Simulation summary

crystal, symmetry, theory, remark, result, expt.
Cr2Rh, Fd-3m, DFT-HSE06, -, calculated electronic band gap 0.0 eV, -
Al3PdTi2, R-3m, MS1, -, "near-Fermi-level density of states (DOS, window half-width ≈ 0.2 eV) 0.498 states/eV per atom; near-EF spin polarization -8.29 %; highest spin magnetic moment among all atomic sites 0.859 μ_B", -
PbSi5Sn2, P-42m, SevenNet-0 (machine-learned potential), without LO-TO splitting, ω_max(Γ) 393 1/cm, -
BaO6SrTe2, R-3, HISS, -, θD from the mean sound velocity 265.7 K, -
LaNZn, P4_2/mmc, BEEF-vdW, -, "near-Fermi-level density of states (DOS, window half-width ≈ 0.2 eV) 0.569 states/eV per atom", -
As5Ga6N, P31m, r2SCAN+rVV10, -, formation energy per atom -0.4 eV/atom, -
marcasite-type RuSb2, -, DFT-HSE06, -, frequency of the highest optical mode at Γ in the computed cell 258.6 1/cm, -
LaN3W, P2_1/m, DFT-HSE06, -, calculated electronic band gap 2.6 eV, LaN3W (R3c): band gap = 1.2 eV (powder)